Ba2HgO2I2 (C2/m)
functional: r2SCAN+rVV10
volume per atom: 29 A^3/atom

orthorhombic Y₂NiTe₆ (No. 38)
functional: r2SCAN+rVV10
volume per atom: 27 A^3/atom

orthorhombic TbCoNiSi₆ (No. 63)
functional: r²SCAN
volume per atom: 15 A^3/atom

trigonal LiCeCu₂P₂ (No. 164)
functional: r²SCAN
volume per atom: 16 A^3/atom

orthorhombic PbZrS₃ (No. 62)
functional: r²SCAN
volume per atom: 25 A^3/atom
lab value: volume 23.63 Å³/atom (diffraction)

tetragonal IrPt₂Be₂Zn (No. 123)
functional: GGA-PBEsol
volume per atom: 12 A^3/atom

cubic La₆CdPb (No. 225)
functional: r²SCAN
volume per atom: 33 A^3/atom

monoclinic K₃CuAg₂As₂ (No. 12)
functional: r²SCAN
volume per atom: 27 A^3/atom

monoclinic BSeBr (No. 9)
functional: r2SCAN+D4
volume per atom: 26 A^3/atom

CsClO2 (Cmcm)
functional: r2SCAN+rVV10
volume per atom: 22 A^3/atom

PbBiO2Cl (Cmcm)
functional: r²SCAN
volume per atom: 20 A^3/atom
lab value: volume 19.49 Å³/atom (diffraction)

Cs3Ta3O6(BO3)2 (P31m)
functional: r²SCAN
volume per atom: 14 A^3/atom

CsYTe2 (R3m)
functional: r2SCAN+rVV10
volume per atom: 39 A^3/atom

hexagonal K₃Pd₄Au₁₁ (No. 191)
functional: r²SCAN
volume per atom: 21 A^3/atom

cubic Tl₃ScCl₆ (No. 225)
functional: r²SCAN
volume per atom: 32 A^3/atom

cubic RaBaSn₂O₆ (No. 225)
functional: r²SCAN
volume per atom: 14 A^3/atom

monoclinic AsOCl (No. 4)
functional: r²SCAN
volume per atom: 24 A^3/atom

trigonal Mg₅Sb₂Te₂ (No. 164)
functional: rev-vdW-DF2
volume per atom: 26 A^3/atom

monoclinic CuNbCl₆ (No. 8)
functional: r2SCAN+D4
volume per atom: 24 A^3/atom

SrO2 (Pnma)
functional: r2SCAN+rVV10
volume per atom: 15 A^3/atom
lab value: SrO2 (I4/mmm): volume 13.76 Å³/atom (diffraction)

KSbTe (P4/nmm)
functional: r2SCAN+rVV10
volume per atom: 37 A^3/atom

trigonal Li₂In₄S₅ (No. 164)
functional: r2SCAN+rVV10
volume per atom: 24 A^3/atom

tetragonal RbCo₂P₂ (No. 139)
functional: r2SCAN+rVV10
volume per atom: 18 A^3/atom

tetragonal PbI₂ (No. 137)
functional: rev-vdW-DF2
volume per atom: 42 A^3/atom
lab value: PbI2 (R-3m): volume 41.84 Å³/atom (diffraction)

tetragonal ordered LiBeAs₀.₅P₀.₅ (No. 129)
functional: r²SCAN
volume per atom: 14 A^3/atom

rhombohedral Tl₂PbW₂O₈ (No. 166)
functional: r2SCAN+rVV10
volume per atom: 17 A^3/atom

hexagonal Sc₂CO (No. 194)
functional: r²SCAN
volume per atom: 12 A^3/atom

rhombohedral NaBiF₆ (No. 148)
functional: r²SCAN
volume per atom: 16 A^3/atom
lab value: volume 16.36 Å³/atom (diffraction)

tetragonal InBF₄ (No. 129)
functional: r2SCAN+rVV10
volume per atom: 15 A^3/atom
lab value: InBF4 (Pnma): volume 16.09 Å³/atom (diffraction)

BaAg2Tl (Pmma)
functional: r²SCAN
volume per atom: 28 A^3/atom

orthorhombic Tl₂Se₂S (No. 36)
functional: r2SCAN+rVV10
volume per atom: 28 A^3/atom

monoclinic Rb₂SrHfO₄ (No. 7)
functional: r²SCAN
volume per atom: 23 A^3/atom